Calculated properties

r2SCAN predicts that α-SrSiO3 (C2/c) (remark: without LO-TO splitting) has a highest phonon wavenumber at q = 0 (without LO–TO splitting) of 1148 cm^-1.

r²SCAN+U gives MnZr₂O₆ (C2/m) a calculated density of 5.73 g cm⁻³ and an energy relative to competing phases of 124 meV/atom.

PBEsol, from the optical spectrum gives Pt2Si (I4/mmm) (wavelength: 633, thickness: 10) a plasma frequency ωp of the free electrons of 7.26 eV.

r²SCAN+rVV10 gives Cu₂CdSiSeS₃ (Cm) a G of 29 GPa and a tensile modulus of 78 GPa.

the Bethe-Salpeter equation for an X-ray absorption spectrum (on r²SCAN's bands) gives NaLa(SO₄)₂ (P-1) (remark: at one of O's 8 sites) a BSE-calculated cross-section σ at the first peak of the oxygen K-edge NEXAFS spectrum of 2.64 Mb.

r2SCAN gives trigonal In₂S₃ (P-3m1) an EPC constant λ at an n-type doping level of 0.1 electrons/atom (r2SCAN) of 0.30, an ω_log (r2SCAN, electron doping of 0.1 e/atom) of 17.7 meV, a Tc (anisotropic, r2SCAN, 0.1 e⁻/atom doping) of 0.0 K and a superconducting critical temperature Tc with 0.1 added electrons per atom in r2SCAN of 0.0 K.

r2SCAN predicts that MoSi2-type FeAl₂ (NM calculation) has a computed bandgap of 0.34 eV.

r2SCAN gives CuRh₂O₄ (I4₁/amd) a ΔEf of -0.85 eV per atom.

r²SCAN+rVV10 gives Li₆MgPd₁₂ (R-3) a G of 37 GPa and a tensile modulus of 100 GPa.

HSE06+D3 gives Sc₃Al₅O₁₂ (Ia-3d) a static k value of 14.9.

optB86b-vdW predicts that RhPd (R-3m) has a ΔEf of 0.03 eV per atom.

Boltzmann equation in the hybrid HSE06 predicts that Y₂ZrO₅ (P2₁/c) (temperature: 300) has a mean phonon Γ/ω (HSE06, 300 K) of 8.2 %.

r²SCAN+rVV10 predicts that padmaite (BiPdSe) has a ΔEf of -0.41 eV per atom.

r²SCAN+rVV10 gives SrCaMgBi₂ (Cmc2₁) an aa component of the lattice thermal conductivity tensor at room temperature (BTE with r2SCAN force constants) of 2.22 W/(m·K), a κph(300 K) parallel to b from the Peierls–Boltzmann equation at the r²SCAN level of 1.39 W/(m·K), a c-axis κ_lat at room temperature from first-principles Boltzmann transport (r²SCAN) of 1.09 W/(m·K), a MFP below which phonons contribute 50% of κ_lat at room temperature (r²SCAN, BTE) of 31.4 nm, an average LTC at room temperature excluding isotope scattering, from r2SCAN Boltzmann transport calculations of 1.59 W/(m·K) and a Γ_4ph/Γ_total of heat-carrying phonons at room temperature (r2SCAN, BTE) of 12.0 %.

PBEsol+DMFT at 600 K with no U on the anions, paramagnetic, from the conductivity under 0.5 eV gives Bi₂FeO₆ (P321) a plasma energy ħω_p from σ1(ω) below 0.5 eV in dynamical mean-field theory of 1.77 eV.

AMSET without the carriers' screening of phonons (r²SCAN's bands fitted to HSE06's, with spin-orbit coupling) predicts that zinc-blende BePo has a μn at 600 K from AMSET of 151 cm²/(V s), an n-type PF_max at 600 K calculated with AMSET of 36.7 μW/(cm K²), a thermoelectric power from AMSET for 10¹⁹ electrons/cm³ at 600 K of -374 uV/K, a peak n-type ZT at 600 K with an assumed lattice thermal conductivity of 1.21, an AMSET electron mobility along the second-best axis at 600 K of 151 cm²/(V s) and a polar optical phonon scattering rate of electrons in the pure crystal at 600 K of 23.1 per ps.

r²SCAN+rVV10 gives La₃InTe₆ (Cmc2₁) an electron density-of-states effective mass of 1.17 m_e, a valence-band DOS effective mass of 1.00 m_e, a minimum CB to CB+1 separation ΔE_min around the CBM of 0.08 eV, a lightest principal electron mass of 0.40 m_e, an electron effective mass in the heaviest direction of 1.19 m_e and a splitting between the spin-up and spin-down conduction band minima of 0.00 eV.

HSE06+D3 predicts that defect chalcopyrite CdIn₂Te₄ has a computed bandgap of 1.72 eV. In the lab, CdIn2Te4 (I-4) shows a band gap of 1.27 eV (optical absorption).

HSE06 gives Cd2ZnS3 (Cmc21) a computed smallest direct gap of 2.54 eV and a computed band gap in the presence of spin-orbit coupling of 2.52 eV.

HSE06 gives AlVO₃ (R-3) (temperature: 300) a fraction of the scattering of heat-carrying phonons arising from four-phonon (4ph) processes in an HSE06 Boltzmann transport calculation at room temperature of 2.7 % and a mean free path above which phonons carry half of the heat at room temperature (Boltzmann transport, HSE06) of 50.0 nm.

r2SCAN predicts that TaAs2 (C2/m) has a magnetic moment of 0.00 μ_B/atom.

BSE on r²SCAN gives Cs₂HfCl₄F₂ (C2/m) a linear dichroism in F K-edge XAS of 2.59 Mb and a Bethe-Salpeter exciton binding energy Eb of the first F 1s absorption peak of 2.8 eV.

r2SCAN gives V3B4 (Immm) a magnetic moment of 0.00 μ_B/atom.

r²SCAN+U gives Cu6CrO8 (Fm-3m) (temperature: 300) a Γ_4ph/Γ_total of heat-carrying phonons at room temperature (r2SCAN+U, BTE) of 4.0 % and a r2SCAN+U BTE phonon MFP at 50% thermal conductivity accumulation at room temperature of 74.5 nm.